[N12] Ca2Al3GaSe8 (space group Pm): theoretical band gap = 2.6 eV
[rVV10] C7H6ClNO2 (space group P-1), pressure: 1.5 GPa (remark: doubtful: two programs disagree under rVV10): hole mass (harmonic mean over directions) = 3.039 m_e
[r2SCAN meta-GGA] HfZr2Pt2NiAl3 (space group Ima2): density of states within about 0.4 eV of the Fermi level = 0.384 states/eV per atom
[r2SCAN meta-GGA] TiCo2PtAl2 (space group Amm2): formation energy = -0.7 eV/atom
[DFT (PBEsol)] Na2TeO4 (space group I4/mmm): formation energy = -1.4 eV/atom; vs experiment: Na2TeO4 (phase not stated): formation enthalpy -1270.7 kJ/mol (298 K)
[r2SCAN+D4] MgCu2SiSSe3 (space group P1), P1 ordering, 50% unlike pairs: volume = 21 Å³/atom
[DFT (PBEsol)] Fe3Ir2PdNi6 (space group Pmm2), (001) in-plane biaxial strain of +2.4%: net magnetic moment = 1.1 μB/atom
[MACE-MPA-0 (machine-learned potential)] Ti2TaMo5 (space group P42/mmc): volume = 16 Å³/atom
[AM05] Ni3N2 (space group R-3c): density of states within about 0.2 eV of the Fermi level = 1.107 states/eV per atom
[r2SCAN meta-GGA] CuNbSe3 (space group R-3): formation energy = -0.6 eV/atom
[DFT-LDA] Nb2RuIrO8 (space group Imm2), (001) plane strained biaxially by +1.5%, remaining dimensions unchanged: density of states within about 0.4 eV of the Fermi level = 0.353 states/eV per atom, spin polarisation near the Fermi level = -9.45 %, largest spin moment on one atom = 0.343 μB, energy relative to the unstrained cell = 9.314 meV/atom, mean in-plane stress, positive in tension = 8.866 GPa
[HSE06 hybrid DFT] BaLa2FeS5 (space group I4/mcm), AFM, alternating (101) planes: net magnetic moment = 0.0 μB/atom
[DFT (PBEsol)] Pt5Al6 (space group Immm), on the lattice of Ni5Al6 (remark: doubtful: the average over energy may be far from the value at the Fermi level itself, and can even change the other way): density of states within about 0.4 eV of the Fermi level = 0.299 states/eV per atom
[HSE06 hybrid DFT] PbMoF6 (space group P312), uniaxially strained by -3% along [0001]: largest spin moment on one atom = 1.727 μB, energy relative to the unstrained cell = 1.436 meV/atom, uniaxial stress, positive in tension = -0.922 GPa
[DFT (PBEsol)] Cs2Cu2CrTe4 (space group C2/m): formation energy = -0.5 eV/atom
[HSE06 hybrid DFT] Co9AgCu2 (space group P-1), (001) in-plane biaxial strain of -1%: net magnetic moment = 1.5 μB/atom
[MACE-MPA-0 (machine-learned potential)] Ca7As3O2 (space group I4/mmm) (remark: without LO-TO splitting): highest zone-center phonon frequency = 369 cm-1
[DFT-LDA] P (space group Cmme) (remark: doubtful: it relaxed to a cell whose proportions differ from the given one's by over 8%): volume = 16 Å³/atom; vs experiment: P (Cmce): volume 19.03 Å³/atom (293 K, diffraction)
[rMS-RPBEl] ordered Sc3Te0.5Se0.5 (space group Amm2), (001) in-plane biaxial strain of +3% (remark: doubtful: the average over energy may be far from the value at the Fermi level itself, and can even change the other way): density of states within about 0.2 eV of the Fermi level = 1.178 states/eV per atom
[DFT (PBEsol)] BaSr3SeTe3 (space group Amm2), (010) in-plane biaxial strain of -1%: volume = 35 Å³/atom
[DFT (PBEsol)] ordered Mg0.4Hg0.6Te (space group I-4m2), (001) in-plane biaxial strain of -0.8%: theoretical band gap = 0.3 eV
[TPSSh] Mg2Sn3ZnO6 (space group Pm): onset of strong absorption (10 per μm) = 2.570 eV, reflectance at 589 nm = 19.68 %, refractive index at 589 nm = 2.595, extinction coefficient at 589 nm = 0.019, refractive index at 193 nm = 1.980, extinction coefficient at 193 nm = 1.203
[r2SCAN+D3(BJ)] S (space group Cmcm), pressure: 4.5 GPa: mean electron effective mass = 0.49 m_e
[r2SCAN meta-GGA] Pb5Sn2Te7 (space group Immm), Immm ordering, 43% unlike pairs: energy relative to the Immm order with 48% unlike pairs = -0.063 meV/atom